{"compound": "Fe3 Ge2 Sn1", "space_group": "P6/mmm, no. 191", "system": "-1.5% [11-20] uniaxial strain, lateral dimensions fixed", "method": "DFT-PBEsol", "DOS within ~0.2 eV of EF [states/eV per atom]": 1.023, "spin polarization near the Fermi level [%]": -66.44, "largest on-site spin moment [μ_B]": 1.248, "total energy per atom referenced to zero strain [meV per atom]": 2.855, "uniaxial tensile stress (negative in compression) [GPa]": -4.379}
{"compound": "Au7 Ge1", "space_group": "Fm-3m, no. 225", "method": "DFT-HSE06", "heat of formation [eV/atom]": 0.1}
{"compound": "La2Rh", "space_group": "R-3m", "method": "vdW-DF3-opt2", "calculated E_gap [eV]": 0.0}
{"compound": "Cs1 Rb1 S1", "space_group": "R-3m, no. 166", "method": "DFT-PBEsol", "total (electronic + ionic) dielectric constant": 7}
{"compound": "B1 Co1", "space_group": "P63/mmc, no. 194", "expt.": "B1 Co1 (orthorhombic, Pnma): density = 7.32 g/cm³", "method": "DFT-r2SCAN", "volumetric mass density [g/cm³]": 7.237, "average nearest-neighbor distance [angstrom]": 1.961, "length of lattice vector a [angstrom]": 3.132, "c lattice constant [angstrom]": 3.768, "average distance from the Co site to its 6 nearest neighbors [angstrom]": 2.039}
{"compound": "B1 Cu1 O1 Se1", "space_group": "Cc, no. 9", "system": "at 6 GPa", "method": "DFT-r2SCAN", "remark": "without LO-TO splitting", "highest optical phonon frequency at Γ [cm-1]": 1153}
{"compound": "Be3 Cd2 S2 Te3", "space_group": "R3m, no. 160", "method": "r2SCAN+rVV10", "mean atomic volume [A^3/atom]": 24}
{"compound": "Pt1 Si1 Y2", "space_group": "Amm2, no. 38", "method": "DFT-HSE06", "DOS within ~0.2 eV of EF [states/eV per atom]": 0.415, "Fermi velocity averaged over the Fermi surface [10⁵ m/s]": 4.185}
{"compound": "Cs2 Se4 Tl1 V1", "space_group": "I-42m, no. 121", "system": "-2.25% [110] uniaxial strain", "method": "DFT-HSE06", "mean atomic volume [A^3/atom]": 37}
{"compound": "C1 Cu1 N1 S1", "space_group": "P63mc, no. 186", "expt.": "band gap = 3.6 eV", "method": "DFT-r2SCAN", "calculated E_gap [eV]": 2.2}
{"compound": "Mg1 Ni1 P1", "space_group": "P63/mmc, no. 194", "method": "DFT-PBEsol", "elastic modulus C33 [GPa]": 105.7, "elastic modulus C44 [GPa]": 21.98, "Hill-averaged Poisson ratio": 0.327, "polycrystalline longitudinal sound velocity [km/s]": 6.105, "polycrystalline transverse sound velocity [km/s]": 3.098, "Debye temperature from elastic constants [K]": 422.5}
{"compound": "O3 Sr1 Ta1", "space_group": "Imma, no. 74", "method": "DFT-r2SCAN", "DOS within ~0.4 eV of EF [states/eV per atom]": 0.234}
{"compound": "Au1 Ca1 Sr1 Zn1", "space_group": "Amm2, no. 38", "method": "DFT-HSE06", "remark": "doubtful: it includes the strain energy of another functional's geometry", "heat of formation [eV/atom]": -0.5}
{"compound": "Mo1 Nb1 Ta2", "space_group": "Fm-3m, no. 225", "system": "with the lattice vectors of NbW2Mo", "method": "WC", "DOS within ~0.2 eV of EF [states/eV per atom]": 1.015, "Fermi velocity averaged over the Fermi surface [10⁵ m/s]": 6.307}
{"compound": "Al4 Ga3 La1", "space_group": "P4/mmm, no. 123", "method": "N12", "mean atomic volume [A^3/atom]": 19}
{"compound": "Ga3 Ti2 Zn1", "space_group": "R-3m, no. 166", "method": "PET-MAD-S 1.6 (machine-learned potential)", "heat of formation [eV/atom]": -0.3}